DFT results

[HSE06] Li2CoTiO4 [#2]: calculated band gap Eg = 2.73 eV
[rev-vdW-DF2] B12GeC2 [#8], +2.4% axial strain along [001] at fixed cross-section: calculated band gap Eg = 2.01 eV
[vdW-DF-cx] GeZr2O6 [#71], at p = 4 GPa: calculated band gap Eg = 0.86 eV
[LDA] Cu6TeSe5 [#156]: calculated band gap Eg = 0.00 eV
[PBE] In2Al4N5P [P3m1], +1% biaxial strain in the (0001) plane: calculated band gap Eg = 0.00 eV
[r2SCAN] Li2Ag [P6/mmm]: calculated band gap Eg = 0.00 eV
[HSE06@PBE] tetragonal HfO2, +3% isotropic strain within the (001) plane: calculated band gap Eg = 5.98 eV [observed: unstrained HfO2 (phase not stated): band gap 5.93 eV]
[PBE] TaRuRhCo [#47], ε_[010] = +3%, uniaxial: calculated band gap Eg = 0.00 eV
[r2SCAN] AgCuIn2S4 [#82]: calculated band gap Eg = 0.32 eV
[PBEsol] ordered Ge2.5Si0.5N4 [#166], +1% isotropic strain within the (10-10) plane: calculated band gap Eg = 1.96 eV
[RPBE] Pb2SnTiO6 [#123]: calculated band gap Eg = 1.85 eV
[HSE06@PBE] cubic BaZrO3 [Pm-3m], -2.4% uniaxial strain along [111]: calculated band gap Eg = 4.87 eV [observed: unstrained BaZrO3 (Pm-3m): band gap 4.97 eV (powder, 295 K, diffuse reflectance)]
[PBE] GaAlSe3 [R3c], on the lattice of InAlSe3: calculated band gap Eg = 0.00 eV
[GW (G0W0@LDA)] ordered Sn0.5Si0.5O2 [#65], -4.5% isotropic strain within the (100) plane: calculated band gap Eg = 5.16 eV
[r2SCAN0] ScAlB2N4 [#6], ε_[001] = -2%, uniaxial: calculated band gap Eg = 4.36 eV
[GW (G0W0@PBE)] PbBrI [#156]: calculated band gap Eg = 3.39 eV
[r2SCAN0] ordered Ge0.875Si0.125 [#156], ε_[11-20] = -0.75%, uniaxial: calculated band gap Eg = 1.59 eV
[LDA] Al5N3P2 [#166]: calculated band gap Eg = 0.00 eV
[revPBE] ordered Ge0.1Si0.9 [#82]: calculated band gap Eg = 0.62 eV
[r2SCAN] HfGe2Si3N8 [C2]: calculated band gap Eg = 2.53 eV
[rSCAN] Cs2LiLuCl6 [R-3m]: calculated band gap Eg = 5.83 eV
[HSE06] MoS3, sheet (remark: doubtful: the step to a band edge, which was taken from another method's bands, may not hold here): calculated band gap Eg = 2.05 eV
[HSE03] tetragonal BiOBr, ε_[100] = +0.75%, uniaxial: calculated band gap Eg = 2.80 eV [observed: unstrained BiOBr (P4/nmm): band gap 2.75 eV (indirect)]
[HSE06@PBE] CdSnSi2O6 [#15], +2.4% (001) biaxial strain, out-of-plane dimension fixed: calculated band gap Eg = 3.92 eV